As measured, undoped Zn2TiO4 (cubic inverse spinel, Fd-3m) has an optical gap of 3.44 eV (direct Tauc plot, phase assigned within multiphase powder, diffuse reflectance Tauc plot). Calculations on Co<sub>Zn</sub> (6-fold site) in tetragonal zinc orthotitanate (1 out of 8) with DD-RSH-CAM yield a computed maximum bandgap in the neighbourhood of the Fermi energy of 5.331 eV, a computed energy gap between occupied and unoccupied states of 5.331 eV, a total magnetic moment per cell of 3 Bohr magnetons and a highest spin magnetic moment among all atomic sites of 2.782 Bohr magnetons.
Calculations on O<sub>i</sub><sup>0</sup> in Sc<sub>4</sub>CdZnO<sub>8</sub> in #216 (periodic cell with 28 atoms) with HSE06 yield a computed maximum bandgap in the neighbourhood of the Fermi energy of 4.474 eV and a computed energy gap between occupied and unoccupied states of 4.474 eV.
Calculations on Cl<sub>O</sub> (site 1 of 3) in IrS<sub>2</sub>O<sub>8</sub> in #12 (1 out of 24) with HSE06+D3(BJ) yield a computed maximum bandgap in the neighbourhood of the Fermi energy of 1.946 eV, a computed energy gap between occupied and unoccupied states of 1.076 eV, a total magnetic moment per cell of 2 Bohr magnetons and a highest spin magnetic moment among all atomic sites of 0.560 Bohr magnetons.
Calculations on Ba3Ti3PO8 in Cm (close pair) with HSE06 yield a computed maximum bandgap in the neighbourhood of the Fermi energy of 0.980 eV and a computed energy gap between occupied and unoccupied states of 0.980 eV.
With evGW0@PBEsol, we obtain for W<sub>Mo</sub><sup>0</sup> (next to 6 Se) in WMo<sub>3</sub>Se<sub>7</sub>Te in #6 (periodic cell with 24 atoms) a computed maximum bandgap in the neighbourhood of the Fermi energy of 1.244 eV and a computed energy gap between occupied and unoccupied states of 1.244 eV.
With r2SCAN, we obtain for O<sub>N</sub> (next to 3 In and 3 Sc) in ordered Sc<sub>0.5</sub>In<sub>0.5</sub>N in #15 (1 out of 16) a computed maximum bandgap in the neighbourhood of the Fermi energy of 2.042 eV and a computed energy gap between occupied and unoccupied states of 0.000 eV.
With HSE06, we obtain for Mg<sub>3</sub>MoO<sub>6</sub> in #146 a computed maximum bandgap in the neighbourhood of the Fermi energy of 3.850 eV and a computed energy gap between occupied and unoccupied states of 3.850 eV.
Calculations on Al<sub>Si</sub> (next to 2 Ge and 2 Si) in Ge<sub>2</sub>Si in #5 (1 out of 16) with EV93 yield a computed maximum bandgap in the neighbourhood of the Fermi energy of 0.900 eV and a computed energy gap between occupied and unoccupied states of 0.000 eV.
Calculations on Te substituting for S (next to 2 Hf and 1 Zr) in a sheet of Hf3ZrS8 (1 in 24) with HSE06 yield a computed maximum bandgap in the neighbourhood of the Fermi energy of 1.794 eV and a computed energy gap between occupied and unoccupied states of 1.794 eV.
Calculations on a neutral P vacancy (site 2 of 4) in Al4P3As in Amm2 (32-atom cell) with PBEsol+D3 yield a computed maximum bandgap in the neighbourhood of the Fermi energy of 0.784 eV and a computed energy gap between occupied and unoccupied states of 0.000 eV.
Calculations on a neutral Se vacancy in Zn4S2SeTe in Pmm2 (32-atom cell) with PBEsol yield a computed maximum bandgap in the neighbourhood of the Fermi energy of 1.181 eV and a computed energy gap between occupied and unoccupied states of 1.181 eV.
Measurements on undoped Cu2ZnSnSe4 (tetragonal (kesterite or stannite), I-4) find a band gap of 0.95 eV (300 K, spectroscopic ellipsometry). With HSE06, we obtain for Ga<sub>Cu</sub> (site 1 of 2) in kesterite CZTSe (1 out of 8) a computed maximum bandgap in the neighbourhood of the Fermi energy of 0.430 eV and a computed energy gap between occupied and unoccupied states of 0.000 eV.